First-principles data

r2SCAN meta-GGA gives the FeSi64 (110) surface (P-43m, #215) (FeSi16 termination above 16 Si, from the bulk band edges) an IP of 4.9 eV.
HSE06 hybrid DFT predicts that the (100) surface of LaS2 (Pnma) (ending in half a plane of S over half a plane of S, LaS, LaS and S, from the bulk band edges) has an IP of 5.7 eV.
r²SCAN+U predicts that the (10-11) surface of SrZnNiF6 (P-31c) (ending in F (out of SrF2) over Zn, F, F, F and Ni, from the bulk band edges) has an IP of 7.8 eV.
r2SCAN meta-GGA predicts that the CuTaS3 (101) surface (Pnma, #62) (Cu termination above S, from the bulk band edges) has an IP of 5.3 eV.
HSE06 hybrid DFT gives the tetragonal strontium stannate (110) surface (I4/mcm, #140) (Sr2O2 termination above O, from the bulk band edges) an IP of 5.5 eV. Measurements on SrSnO3 (Pnma) find an ionisation energy of 7.923 eV (film, 11 nm, in situ UPS).
r²SCAN+U gives the Sr4Fe4O11 (021) surface (Cmmm, #65) (Sr4O4 termination above O, from the bulk band edges) an IP of 3.4 eV.
r2SCAN meta-GGA predicts that the (0001) surface of BaAl2Si2O8 (P-3) (ending in half a plane of Ba over 3 O, from the bulk band edges) has an IP of 5.5 eV.
r2SCAN meta-GGA predicts that the BaCoN3 (11-1) surface (C2/m, #12) (N termination above N and N, from the bulk band edges) has an IP of 3.2 eV.
HSE06 hybrid DFT predicts that the B1 cadmium sulfide (311) surface (half a plane of S termination above Cd, from the bulk band edges) has an IP of 6.1 eV. Measurements on CdS (P63mc) find an ionisation energy of 7.21 eV.
r²SCAN+rVV10 predicts that the (112) surface of KPb2Br5 (I4/mcm) (ending in half a plane of Br over half a plane of K2Pb2, Br, half a plane of Br and Pb, from the bulk band edges) has an IP of 6.3 eV.
HSE06 hybrid DFT predicts that the BaHf(PO4)2 (11-2) surface (C2/m, #12) (O termination above O, O and PO, from the bulk band edges) has an IP of 8.7 eV.
r2SCAN meta-GGA predicts that the Cs3(B12H12)Br (10-11) surface (R-3m, #166) (half a plane of Cs2Br termination above H, from the bulk band edges) has an IP of 5.6 eV.
HSE06 hybrid DFT gives the Ti2Pt2GaBi (112) surface (I-42d, #122) (half a plane of Ti termination above GaBi, from the bulk band edges) an IP of 4.3 eV.
r²SCAN+U gives the SrMoAsO6 (10-10) surface (P312, #149) (As termination above 2 O, from the bulk band edges) an IP of 5.7 eV.
HSE06 hybrid DFT gives the (10-2) surface of SrAg2MnV2O8 (C2/c) (ending in O over O, O and V, from the bulk band edges) an IP of 6.4 eV.
HSE06 hybrid DFT predicts that the Ca2ZrTiGe2O10 (10-1) surface (P-1, #2) (Ca termination above O, from the bulk band edges) has an IP of 7.3 eV.
HSE06 hybrid DFT gives the (01-12) surface of Cu2NiMn3O8 (R-3m) (ending in half a plane of Cu over 2 O, from the bulk band edges) an IP of 5.1 eV.
r2SCAN meta-GGA gives the half-Heusler ScPtSb (100) surface (half a plane of Pt termination above ScSb, from the bulk band edges) an IP of 4.1 eV.
r2SCAN meta-GGA predicts that the (10-10) surface of AgScSe2 (P-3m1) (ending in Se over AgSc, from the bulk band edges) has an IP of 5.6 eV.
HSE06 hybrid DFT predicts that the Mg2GaVN4 (010) surface (Pmn2_1, #31) (Mg2N2 termination above GaVN, from the bulk band edges) has an IP of 5.3 eV.
HSE06 hybrid DFT predicts that the half-Heusler TiRhSb (111) surface (Sb termination above Rh, from the bulk band edges) has an IP of 5.0 eV.
HSE06 hybrid DFT predicts that the MgCd2ZnTe4 (102) surface (I-4, #82) (Te termination above MgCd2ZnTe3, from the bulk band edges) has an IP of 5.9 eV.
HSE06 hybrid DFT predicts that the elpasolite Rb2NaYF6 (110) surface (half a plane of F termination above Rb2NaYF2, from the bulk band edges) has an IP of 9.8 eV.
HSE06 hybrid DFT gives the low-temperature 4H-strontium manganite (110) surface (Sr termination above O, from the bulk band edges) an IP of 5.8 eV.
HSE06 hybrid DFT gives the (100) face of lanthanum orthoantimonate (LaSbO4) (P2_1/c, #14) (O termination above La, from the bulk band edges) an IP of 6.6 eV.
HSE06 hybrid DFT predicts that the Ag2InGaSe4 (101) surface (I-4, #82) (Ag termination above Se, from the bulk band edges) has an IP of 5.9 eV.
r²SCAN+rVV10 predicts that the BaMg2Sb2 (10-11) surface (P-3m1, #164) (Mg termination above Sb, from the bulk band edges) has an IP of 3.9 eV.
HSE06 hybrid DFT predicts that the chalcopyrite silver gallium selenide (101) surface (Ag termination above Se, from the bulk band edges) has an IP of 5.8 eV.
HSE06 hybrid DFT predicts that the (10-14) surface of MgPdO3 (R3c) (ending in half a plane of O over O and Pd, from the bulk band edges) has an IP of 8.1 eV.
r²SCAN+U predicts that the NiGa2SnO6 (11-20) surface (R3, #146) (O termination above O, O and NiGa2Sn, from the bulk band edges) has an IP of 7.8 eV.
r2SCAN meta-GGA gives the (100) surface of BaLaCuO3 (Cmcm) (ending in BaLaCuO3 over BaLaCuO3, from the bulk band edges) an IP of 3.5 eV.
r²SCAN+rVV10 predicts that the (103) surface of Cu2MgSnTe4 (I-4) (ending in Cu over Te and Mg, from the bulk band edges) has an IP of 5.2 eV.